K2In2S3Te (C2), +2% biaxial strain in the (010) plane by PBEsol => average volume per atom 32.0 A^3/atom
GeSi2 (P-3m1) by HSE06 => calculated band-gap energy 0.76 eV
ZrGe2Si3N8 (Pm) by MACE-MPA-0 (machine-learned potential) => minimum optical phonon frequency ω_min at the Γ point (imaginary modes negative) 69.63 cm⁻¹
AsSb2S4 (R-3m) by LDA => density of electronic states g(E) within roughly 0.2 eV on either side of the Fermi level 0.346 states/eV per atom
cesium rubidium platinum hydride (CsRbPtH4) (I-4m2), +2% uniaxial strain parallel to [100] by r2SCAN+rVV10 => calculated band-gap energy 2.73 eV
calcium manganese iodide (Ca2MnI6) (P-31m), at a pressure of 1 GPa by rev-vdW-DF2 => magnetic moment per atom 0.56 μB per atom
NaTlBr2Cl2 (Cm) by rev-vdW-DF2 => electron band mass 0.41 mₑ
La2Zn2SiGe (P-6m2) by PET-OMat-S (machine-learned potential) => average volume per atom 23.0 A^3/atom
NiSe2 (Pa-3) by OFR2 (remark: doubtful: it includes the strain energy of another functional's geometry) => enthalpy of formation -0.30 eV/atom [lab value: formation enthalpy -109 kJ/mol (give or take 0.044, at 298 K)]
intermetallic Ca3Au2AgTl3 (P-62m) by PET-OMAD-S (machine-learned potential) => average volume per atom 23.6 A^3/atom
ordered Hf2.5Ti1.5Cr3 (Pm) by r²SCAN => mass density 9.873 g cm⁻³, average nearest-neighbor distance 2.542 angstrom, lattice constant a 7.184 angstrom, b-axis lattice constant 3.137 angstrom, unit-cell edge length c 10.20 angstrom, ∠(a, c) of the conventional cell 99.36 degrees
intermetallic PdInSn4 (P4/mmm) by HSE06 => enthalpy of formation -0.13 eV/atom
magnesium lead tin telluride (MgPb3Sn2Te6) (P3m1) by r²SCAN => ΘD (elastic) 196.4 K
Pb2AuO2I (R-3m) by MACE-MPA-0 (machine-learned potential) => minimum optical phonon frequency ω_min at the Γ point (imaginary modes negative) 26.59 cm⁻¹
tungsten silicide (WSi) (P213), +4.5% uniaxial strain parallel to [111] by r²SCAN => lattice constant a 4.903 angstrom, mass density 11.97 g cm⁻³, average nearest-neighbor distance 2.451 angstrom, minimum first-shell distance around Si 2.429 angstrom, first-shell Si bond distance (max.) 3.129 angstrom, average strain perpendicular to the loading direction -1.073 %
intermetallic Mn3Pd4In (I4/mmm) by PET-OMat-S (machine-learned potential) (remark: not the ground state) => elastic stiffness c44 73.02 GPa, VRH Poisson's ratio 0.362, vL (polycrystal) 4.322 km/s, polycrystalline transverse sound velocity 2.011 km/s, ΘD (elastic) 268.9 K
Pt8Cu (I4/mmm) by HISS => average volume per atom 14.7 A^3/atom
tin platinum sulfide (SnPt3S8) (C2/m), (100) biaxial strain, ε = +2.4% by rev-vdW-DF2 (remark: doubtful: the gap is so narrow that the bands may be inverted) => electron band mass 0.35 mₑ
ordered PbS0.25Se0.75 (R-3m), cell parameters taken from Ba4SSe3 by revPBE0 => calculated band-gap energy 2.03 eV
intermetallic LuCoGa5 (P4/mmm), +1.6% uniaxial strain parallel to [110] by MACE-MPA-0 (machine-learned potential) => average volume per atom 17.0 A^3/atom
niobium ruthenium germanide (NbRu5Ge4) (P4/mmm) by HSE06 => density of electronic states g(E) within roughly 0.2 eV on either side of the Fermi level 0.331 states/eV per atom
Ta3Co5 (Cmmm), -2.4% uniaxial strain along [010] by r²SCAN => first-shell Co bond distance (max.) 2.723 angstrom, average strain perpendicular to the loading direction 0.843 %
Hf3C2Sb (P63/mmc), (0001) biaxial strain, ε = -1.5% by r²SCAN => density of electronic states g(E) within roughly 0.4 eV on either side of the Fermi level 0.303 states/eV per atom, mean biaxial stress (tension positive) -5.466 GPa
intermetallic HfFePd6 (P4/mmm), (001) biaxial strain, ε = -2.4% by LDA => density of electronic states g(E) within roughly 0.2 eV on either side of the Fermi level 0.530 states/eV per atom, spin polarisation near the Fermi level -27.76 %, maximum spin magnetic moment on a single atom 3.294 Bohr magnetons, magnetocrystalline anisotropy per atom (positive favours an easy axis over an easy plane) 0.013 meV per atom, MAE per unit volume (positive for easy-axis anisotropy) 0.148 MJ/m³, μ_orb of the most magnetic element 0.086 Bohr magnetons